Simulation summary

alpha-vanadyl sulfate, temperature: 300
functional: hybrid DFT (HSE06)
remark: without scattering by spins
κ_ph at 300 K along the most thermally conductive direction, from the BTE at the HSE06 level: 6.45 W m-1 K-1
direction-averaged LTC in the isotopically pure limit at 300 K (phonon BTE at the HSE06 level): 4.78 W m-1 K-1
HSE06 lattice thermal conductivity in the a direction at 300 K from the phonon BTE: 6.45 W m-1 K-1
κ_lat along the b axis at 300 K from the phonon Boltzmann equation in HSE06: 6.45 W m-1 K-1
HSE06 κ_ph(300 K) along the crystallographic c axis from the Peierls–Boltzmann equation: 1.39 W m-1 K-1

BeZnS2 (I-42d, #122), temperature: 300
functional: hybrid DFT (HSE06)
κ_ph at 300 K along the most thermally conductive direction, from the BTE at the HSE06 level: 21.32 W m-1 K-1
direction-averaged LTC in the isotopically pure limit at 300 K (phonon BTE at the HSE06 level): 22.25 W m-1 K-1
proportion of heat-carrying phonon scattering due to 4-phonon interactions at 300 K (Peierls-Boltzmann equation, HSE06 hybrid functional): 7.0 %
mean free path above which phonons carry half of the heat at 300 K (Boltzmann transport, HSE06): 246.4 nm
HSE06 lattice thermal conductivity in the a direction at 300 K from the phonon BTE: 21.32 W m-1 K-1
κ_lat along the b axis at 300 K from the phonon Boltzmann equation in HSE06: 21.32 W m-1 K-1

Cu2MgHfO4 (C2/m), temperature: 300
functional: hybrid DFT (HSE06)
κ_ph at 300 K along the most thermally conductive direction, from the BTE at the HSE06 level: 19.81 W m-1 K-1
direction-averaged LTC in the isotopically pure limit at 300 K (phonon BTE at the HSE06 level): 13.27 W m-1 K-1
proportion of heat-carrying phonon scattering due to 4-phonon interactions at 300 K (Peierls-Boltzmann equation, HSE06 hybrid functional): 10.3 %
mean free path above which phonons carry half of the heat at 300 K (Boltzmann transport, HSE06): 118.0 nm
HSE06 lattice thermal conductivity in the a direction at 300 K from the phonon BTE: 19.30 W m-1 K-1
κ_lat along the b axis at 300 K from the phonon Boltzmann equation in HSE06: 12.46 W m-1 K-1

NiMg3O4 (Pm-3m, #221), temperature: 300
functional: hybrid DFT (HSE06)
remark: without scattering by spins
κ_ph at 300 K along the most thermally conductive direction, from the BTE at the HSE06 level: 38.77 W m-1 K-1
direction-averaged LTC in the isotopically pure limit at 300 K (phonon BTE at the HSE06 level): 40.80 W m-1 K-1
HSE06 lattice thermal conductivity in the a direction at 300 K from the phonon BTE: 38.77 W m-1 K-1
κ_lat along the b axis at 300 K from the phonon Boltzmann equation in HSE06: 38.77 W m-1 K-1
HSE06 κ_ph(300 K) along the crystallographic c axis from the Peierls–Boltzmann equation: 38.77 W m-1 K-1

FeAl3 (P42/mnm)
functional: hybrid DFT (HSE06)
κ_ph at 300 K along the most thermally conductive direction, from the BTE at the HSE06 level: 11.06 W m-1 K-1
increase in lattice thermal conductivity on isotopic purification at 300 K (HSE06): 0.3 %

YGeAsO6 (P312), temperature: 300
functional: hybrid DFT (HSE06)
κ_ph at 300 K along the most thermally conductive direction, from the BTE at the HSE06 level: 16.58 W m-1 K-1
direction-averaged LTC in the isotopically pure limit at 300 K (phonon BTE at the HSE06 level): 15.19 W m-1 K-1
proportion of heat-carrying phonon scattering due to 4-phonon interactions at 300 K (Peierls-Boltzmann equation, HSE06 hybrid functional): 2.8 %
mean free path above which phonons carry half of the heat at 300 K (Boltzmann transport, HSE06): 43.3 nm
HSE06 lattice thermal conductivity in the a direction at 300 K from the phonon BTE: 16.58 W m-1 K-1
κ_lat along the b axis at 300 K from the phonon Boltzmann equation in HSE06: 16.58 W m-1 K-1

MgSb2O6 (magnesium antimonate) (P4_2/mnm, #136), temperature: 300
functional: hybrid DFT (HSE06)
κ_ph at 300 K along the most thermally conductive direction, from the BTE at the HSE06 level: 32.20 W m-1 K-1
direction-averaged LTC in the isotopically pure limit at 300 K (phonon BTE at the HSE06 level): 29.18 W m-1 K-1
proportion of heat-carrying phonon scattering due to 4-phonon interactions at 300 K (Peierls-Boltzmann equation, HSE06 hybrid functional): 2.3 %
mean free path above which phonons carry half of the heat at 300 K (Boltzmann transport, HSE06): 105.2 nm
HSE06 lattice thermal conductivity in the a direction at 300 K from the phonon BTE: 27.07 W m-1 K-1
κ_lat along the b axis at 300 K from the phonon Boltzmann equation in HSE06: 27.07 W m-1 K-1

beta-indium monoselenide (P6_3/mmc, #194), temperature: 300
functional: HSE06+D3
κ_ph at 300 K along the most thermally conductive direction, from the BTE at the HSE06 level: 11.12 W m-1 K-1
direction-averaged LTC in the isotopically pure limit at 300 K (phonon BTE at the HSE06 level): 8.28 W m-1 K-1
proportion of heat-carrying phonon scattering due to 4-phonon interactions at 300 K (Peierls-Boltzmann equation, HSE06 hybrid functional): 16.8 %
mean free path above which phonons carry half of the heat at 300 K (Boltzmann transport, HSE06): 85.5 nm
HSE06 lattice thermal conductivity in the a direction at 300 K from the phonon BTE: 11.12 W m-1 K-1
κ_lat along the b axis at 300 K from the phonon Boltzmann equation in HSE06: 11.12 W m-1 K-1
measured: InSe (R3m): thermal conductivity 8.5 W/(m K) (in the basal plane, 295 K, beam-offset time-domain thermoreflectance)

half-Heusler CoVGe, temperature: 300
functional: hybrid DFT (HSE06)
κ_ph at 300 K along the most thermally conductive direction, from the BTE at the HSE06 level: 35.09 W m-1 K-1
direction-averaged LTC in the isotopically pure limit at 300 K (phonon BTE at the HSE06 level): 37.60 W m-1 K-1
proportion of heat-carrying phonon scattering due to 4-phonon interactions at 300 K (Peierls-Boltzmann equation, HSE06 hybrid functional): 3.6 %
mean free path above which phonons carry half of the heat at 300 K (Boltzmann transport, HSE06): 58.7 nm
HSE06 lattice thermal conductivity in the a direction at 300 K from the phonon BTE: 35.09 W m-1 K-1
κ_lat along the b axis at 300 K from the phonon Boltzmann equation in HSE06: 35.09 W m-1 K-1

TiGeO4 (P2/c, #13), temperature: 300
functional: hybrid DFT (HSE06)
κ_ph at 300 K along the most thermally conductive direction, from the BTE at the HSE06 level: 12.40 W m-1 K-1
direction-averaged LTC in the isotopically pure limit at 300 K (phonon BTE at the HSE06 level): 10.18 W m-1 K-1
proportion of heat-carrying phonon scattering due to 4-phonon interactions at 300 K (Peierls-Boltzmann equation, HSE06 hybrid functional): 4.7 %
mean free path above which phonons carry half of the heat at 300 K (Boltzmann transport, HSE06): 31.8 nm
HSE06 lattice thermal conductivity in the a direction at 300 K from the phonon BTE: 9.88 W m-1 K-1
κ_lat along the b axis at 300 K from the phonon Boltzmann equation in HSE06: 7.98 W m-1 K-1

BeSiO3 (Ibam, #72), temperature: 300
functional: hybrid DFT (HSE06)
κ_ph at 300 K along the most thermally conductive direction, from the BTE at the HSE06 level: 37.13 W m-1 K-1
direction-averaged LTC in the isotopically pure limit at 300 K (phonon BTE at the HSE06 level): 30.71 W m-1 K-1
proportion of heat-carrying phonon scattering due to 4-phonon interactions at 300 K (Peierls-Boltzmann equation, HSE06 hybrid functional): 9.7 %
mean free path above which phonons carry half of the heat at 300 K (Boltzmann transport, HSE06): 101.3 nm
HSE06 lattice thermal conductivity in the a direction at 300 K from the phonon BTE: 37.13 W m-1 K-1
κ_lat along the b axis at 300 K from the phonon Boltzmann equation in HSE06: 26.03 W m-1 K-1

CuAu-ordered GaAlAs2 (P-4m2), temperature: 300
functional: hybrid DFT (HSE06)
κ_ph at 300 K along the most thermally conductive direction, from the BTE at the HSE06 level: 44.93 W m-1 K-1
direction-averaged LTC in the isotopically pure limit at 300 K (phonon BTE at the HSE06 level): 43.82 W m-1 K-1
proportion of heat-carrying phonon scattering due to 4-phonon interactions at 300 K (Peierls-Boltzmann equation, HSE06 hybrid functional): 9.8 %
mean free path above which phonons carry half of the heat at 300 K (Boltzmann transport, HSE06): 261.8 nm
HSE06 lattice thermal conductivity in the a direction at 300 K from the phonon BTE: 44.93 W m-1 K-1
κ_lat along the b axis at 300 K from the phonon Boltzmann equation in HSE06: 44.93 W m-1 K-1
measured: Al0.5Ga0.5As (alloy, F-43m): thermal conductivity 11 W/(m K) (alloy)

monoclinic barium orthotitanate, temperature: 300
functional: hybrid DFT (HSE06)
κ_ph at 300 K along the most thermally conductive direction, from the BTE at the HSE06 level: 1.33 W m-1 K-1
direction-averaged LTC in the isotopically pure limit at 300 K (phonon BTE at the HSE06 level): 1.10 W m-1 K-1
proportion of heat-carrying phonon scattering due to 4-phonon interactions at 300 K (Peierls-Boltzmann equation, HSE06 hybrid functional): 14.3 %
mean free path above which phonons carry half of the heat at 300 K (Boltzmann transport, HSE06): 10.7 nm
HSE06 lattice thermal conductivity in the a direction at 300 K from the phonon BTE: 1.02 W m-1 K-1
κ_lat along the b axis at 300 K from the phonon Boltzmann equation in HSE06: 1.33 W m-1 K-1

Pd2Al2O7 (C2/m), temperature: 300
functional: hybrid DFT (HSE06)
κ_ph at 300 K along the most thermally conductive direction, from the BTE at the HSE06 level: 79.41 W m-1 K-1
direction-averaged LTC in the isotopically pure limit at 300 K (phonon BTE at the HSE06 level): 38.79 W m-1 K-1
proportion of heat-carrying phonon scattering due to 4-phonon interactions at 300 K (Peierls-Boltzmann equation, HSE06 hybrid functional): 3.4 %
mean free path above which phonons carry half of the heat at 300 K (Boltzmann transport, HSE06): 88.5 nm
HSE06 lattice thermal conductivity in the a direction at 300 K from the phonon BTE: 7.52 W m-1 K-1
κ_lat along the b axis at 300 K from the phonon Boltzmann equation in HSE06: 79.41 W m-1 K-1

Pd2NiO3 (Cccm, #66), temperature: 300
functional: hybrid DFT (HSE06)
remark: without scattering by spins
κ_ph at 300 K along the most thermally conductive direction, from the BTE at the HSE06 level: 45.88 W m-1 K-1
direction-averaged LTC in the isotopically pure limit at 300 K (phonon BTE at the HSE06 level): 45.71 W m-1 K-1
HSE06 lattice thermal conductivity in the a direction at 300 K from the phonon BTE: 45.88 W m-1 K-1
κ_lat along the b axis at 300 K from the phonon Boltzmann equation in HSE06: 36.12 W m-1 K-1
HSE06 κ_ph(300 K) along the crystallographic c axis from the Peierls–Boltzmann equation: 45.40 W m-1 K-1

ZrMgSb2O8 (Immm, #71), temperature: 300, grain: 20
functional: hybrid DFT (HSE06)
κ_ph at 300 K along the most thermally conductive direction, from the BTE at the HSE06 level: 26.62 W m-1 K-1
direction-averaged LTC in the isotopically pure limit at 300 K (phonon BTE at the HSE06 level): 22.00 W m-1 K-1
proportion of heat-carrying phonon scattering due to 4-phonon interactions at 300 K (Peierls-Boltzmann equation, HSE06 hybrid functional): 4.0 %
mean free path above which phonons carry half of the heat at 300 K (Boltzmann transport, HSE06): 73.2 nm
HSE06 lattice thermal conductivity in the a direction at 300 K from the phonon BTE: 14.93 W m-1 K-1
κ_lat along the b axis at 300 K from the phonon Boltzmann equation in HSE06: 23.54 W m-1 K-1

ScWO4 (C2/m), temperature: 300
functional: hybrid DFT (HSE06)
κ_ph at 300 K along the most thermally conductive direction, from the BTE at the HSE06 level: 22.77 W m-1 K-1
direction-averaged LTC in the isotopically pure limit at 300 K (phonon BTE at the HSE06 level): 14.55 W m-1 K-1
proportion of heat-carrying phonon scattering due to 4-phonon interactions at 300 K (Peierls-Boltzmann equation, HSE06 hybrid functional): 4.1 %
mean free path above which phonons carry half of the heat at 300 K (Boltzmann transport, HSE06): 33.6 nm
HSE06 lattice thermal conductivity in the a direction at 300 K from the phonon BTE: 9.85 W m-1 K-1
κ_lat along the b axis at 300 K from the phonon Boltzmann equation in HSE06: 22.77 W m-1 K-1

NaHf3Pt3CuSn2Sb2 (R3m), temperature: 300
functional: hybrid DFT (HSE06)
κ_ph at 300 K along the most thermally conductive direction, from the BTE at the HSE06 level: 7.38 W m-1 K-1
direction-averaged LTC in the isotopically pure limit at 300 K (phonon BTE at the HSE06 level): 5.80 W m-1 K-1
proportion of heat-carrying phonon scattering due to 4-phonon interactions at 300 K (Peierls-Boltzmann equation, HSE06 hybrid functional): 4.7 %
mean free path above which phonons carry half of the heat at 300 K (Boltzmann transport, HSE06): 33.4 nm
HSE06 lattice thermal conductivity in the a direction at 300 K from the phonon BTE: 7.38 W m-1 K-1
κ_lat along the b axis at 300 K from the phonon Boltzmann equation in HSE06: 7.38 W m-1 K-1

Ba3SiTe4Br2 (Cmc2_1, #36), temperature: 300
functional: hybrid DFT (HSE06)
κ_ph at 300 K along the most thermally conductive direction, from the BTE at the HSE06 level: 0.87 W m-1 K-1
direction-averaged LTC in the isotopically pure limit at 300 K (phonon BTE at the HSE06 level): 0.66 W m-1 K-1
proportion of heat-carrying phonon scattering due to 4-phonon interactions at 300 K (Peierls-Boltzmann equation, HSE06 hybrid functional): 8.5 %
mean free path above which phonons carry half of the heat at 300 K (Boltzmann transport, HSE06): 24.9 nm
HSE06 lattice thermal conductivity in the a direction at 300 K from the phonon BTE: 0.53 W m-1 K-1
κ_lat along the b axis at 300 K from the phonon Boltzmann equation in HSE06: 0.56 W m-1 K-1

NiMnF6 (R-3), temperature: 300
functional: hybrid DFT (HSE06)
remark: without scattering by spins
κ_ph at 300 K along the most thermally conductive direction, from the BTE at the HSE06 level: 7.16 W m-1 K-1
direction-averaged LTC in the isotopically pure limit at 300 K (phonon BTE at the HSE06 level): 5.76 W m-1 K-1
HSE06 lattice thermal conductivity in the a direction at 300 K from the phonon BTE: 5.05 W m-1 K-1
κ_lat along the b axis at 300 K from the phonon Boltzmann equation in HSE06: 5.05 W m-1 K-1
HSE06 κ_ph(300 K) along the crystallographic c axis from the Peierls–Boltzmann equation: 7.16 W m-1 K-1

Mo2WZn2O8 (Cmc2_1, #36), temperature: 300
functional: hybrid DFT (HSE06)
κ_ph at 300 K along the most thermally conductive direction, from the BTE at the HSE06 level: 11.55 W m-1 K-1
direction-averaged LTC in the isotopically pure limit at 300 K (phonon BTE at the HSE06 level): 9.36 W m-1 K-1
proportion of heat-carrying phonon scattering due to 4-phonon interactions at 300 K (Peierls-Boltzmann equation, HSE06 hybrid functional): 5.4 %
mean free path above which phonons carry half of the heat at 300 K (Boltzmann transport, HSE06): 69.6 nm
HSE06 lattice thermal conductivity in the a direction at 300 K from the phonon BTE: 9.96 W m-1 K-1
κ_lat along the b axis at 300 K from the phonon Boltzmann equation in HSE06: 11.55 W m-1 K-1

MnMg6O8 (Fm-3m, #225), temperature: 300
functional: hybrid DFT (HSE06)
remark: without scattering by spins
κ_ph at 300 K along the most thermally conductive direction, from the BTE at the HSE06 level: 15.38 W m-1 K-1
direction-averaged LTC in the isotopically pure limit at 300 K (phonon BTE at the HSE06 level): 15.88 W m-1 K-1
HSE06 lattice thermal conductivity in the a direction at 300 K from the phonon BTE: 15.38 W m-1 K-1
κ_lat along the b axis at 300 K from the phonon Boltzmann equation in HSE06: 15.38 W m-1 K-1
HSE06 κ_ph(300 K) along the crystallographic c axis from the Peierls–Boltzmann equation: 15.38 W m-1 K-1

HoTa3O6 (P6322), temperature: 300
functional: hybrid DFT (HSE06)
κ_ph at 300 K along the most thermally conductive direction, from the BTE at the HSE06 level: 37.93 W m-1 K-1
direction-averaged LTC in the isotopically pure limit at 300 K (phonon BTE at the HSE06 level): 28.31 W m-1 K-1
proportion of heat-carrying phonon scattering due to 4-phonon interactions at 300 K (Peierls-Boltzmann equation, HSE06 hybrid functional): 4.6 %
mean free path above which phonons carry half of the heat at 300 K (Boltzmann transport, HSE06): 65.2 nm
HSE06 lattice thermal conductivity in the a direction at 300 K from the phonon BTE: 37.93 W m-1 K-1
κ_lat along the b axis at 300 K from the phonon Boltzmann equation in HSE06: 37.93 W m-1 K-1

MgTi(BO3)2 (R-3), temperature: 300, grain: 20
functional: hybrid DFT (HSE06)
κ_ph at 300 K along the most thermally conductive direction, from the BTE at the HSE06 level: 13.10 W m-1 K-1
direction-averaged LTC in the isotopically pure limit at 300 K (phonon BTE at the HSE06 level): 11.87 W m-1 K-1
proportion of heat-carrying phonon scattering due to 4-phonon interactions at 300 K (Peierls-Boltzmann equation, HSE06 hybrid functional): 5.6 %
mean free path above which phonons carry half of the heat at 300 K (Boltzmann transport, HSE06): 21.0 nm
HSE06 lattice thermal conductivity in the a direction at 300 K from the phonon BTE: 13.10 W m-1 K-1
κ_lat along the b axis at 300 K from the phonon Boltzmann equation in HSE06: 13.10 W m-1 K-1